First-principles data

[r²SCAN] barium silver sulfide (BaAg₂S₂) (P3̄m1): ε∞ = 6.42, ionic contribution to the dielectric constant = 8.63, optical refractive index = 2.53, birefringence magnitude = 0.023, electronic zero-frequency reflectivity R(0) = 0.188, αel = 18.5 Å³ per formula unit
[r²SCAN] silver gold fluoride (AgAuF₆) (R3̄): ε∞ = 10.9, ionic contribution to the dielectric constant = 2.40, optical refractive index = 3.30, birefringence magnitude = 0.127, electronic zero-frequency reflectivity R(0) = 0.286, αel = 24.7 Å³ per formula unit
[r2SCAN+U and HSE06] bismuth nickel oxide (BiNiO₃) (R3): ε∞ = 6.31, ionic contribution to the dielectric constant = 12.8, optical refractive index = 2.51, birefringence magnitude = 0.066, electronic zero-frequency reflectivity R(0) = 0.185, αel = 9.39 Å³ per formula unit
[r²SCAN] Ti₆Ba₂O₁₁N₂ (Cm): ε∞ = 5.78, ionic contribution to the dielectric constant = 36.3, optical refractive index = 2.40, birefringence magnitude = 0.376, electronic zero-frequency reflectivity R(0) = 0.170, αel = 39.6 Å³ per formula unit
[HSE06] CsMoO₁₁N₃ (C2): ε∞ = 2.43, optical refractive index = 1.56, birefringence magnitude = 0.088, electronic zero-frequency reflectivity R(0) = 0.048, αel = 19.2 Å³ per formula unit
[HSE06] CaTe2O5 (P21/c): ε∞ = 3.40, optical refractive index = 1.84, birefringence magnitude = 0.160, electronic zero-frequency reflectivity R(0) = 0.088, αel = 14.5 Å³ per formula unit
[HSE06] BiVO4 (Pbcn): ε∞ = 5.22, optical refractive index = 2.28, birefringence magnitude = 0.060, electronic zero-frequency reflectivity R(0) = 0.153, αel = 11.1 Å³ per formula unit [experiment: refractive index 2.5 (pucherite, orthorhombic, at 671 nm, middle principal value, lithium line)]
[HSE06] U(PO4)Cl (Cmcm): ε∞ = 3.53, optical refractive index = 1.88, birefringence magnitude = 0.203, electronic zero-frequency reflectivity R(0) = 0.093, αel = 11.9 Å³ per formula unit
[HSE06] Ca4Nb2O9 (P21/c): ε∞ = 3.97, optical refractive index = 1.99, birefringence magnitude = 0.050, electronic zero-frequency reflectivity R(0) = 0.110, αel = 22.8 Å³ per formula unit
[r²SCAN] barium zirconium oxide (Ba₆ZrO₈) (Fm3̄m): ε∞ = 3.67, ionic contribution to the dielectric constant = 20.1, optical refractive index = 1.92, birefringence magnitude = 0.000, electronic zero-frequency reflectivity R(0) = 0.099, αel = 35.2 Å³ per formula unit
[r2SCAN+U+rVV10 and HSE06] molybdenum bromide (MoBr₃) (P6₃/mcm): ε∞ = 4.24, ionic contribution to the dielectric constant = 0.90, optical refractive index = 2.06, birefringence magnitude = 0.468, electronic zero-frequency reflectivity R(0) = 0.120, αel = 14.8 Å³ per formula unit
[r²SCAN] orthorhombic GaNdO₃: ε∞ = 4.46, ionic contribution to the dielectric constant = 15.8, optical refractive index = 2.11, birefringence magnitude = 0.039, electronic zero-frequency reflectivity R(0) = 0.128, αel = 7.40 Å³ per formula unit [experiment: electronic permittivity 4.08 (along b, 295 K, infrared generalized ellipsometry)]
[HSE06] Ga₂MnTe₃S (P1): ε∞ = 7.40, optical refractive index = 2.72, birefringence magnitude = 0.091, electronic zero-frequency reflectivity R(0) = 0.214, αel = 32.6 Å³ per formula unit
[r2SCAN and PBEsol+U] Np(P2S6)2 (I41/a): ε∞ = 5.84, ionic contribution to the dielectric constant = 3.21, optical refractive index = 2.42, birefringence magnitude = 0.482, electronic zero-frequency reflectivity R(0) = 0.172, αel = 63.0 Å³ per formula unit
[HSE06] Al₃AgAs₂Se₂ (P4̄m2): ε∞ = 6.87, optical refractive index = 2.62, birefringence magnitude = 0.008, electronic zero-frequency reflectivity R(0) = 0.200, αel = 30.1 Å³ per formula unit
[r2SCAN and r2SCAN+rVV10] SnGeSe₄ (P4̄2c): ε∞ = 7.21, ionic contribution to the dielectric constant = 3.35, optical refractive index = 2.68, birefringence magnitude = 0.058, electronic zero-frequency reflectivity R(0) = 0.209, αel = 27.5 Å³ per formula unit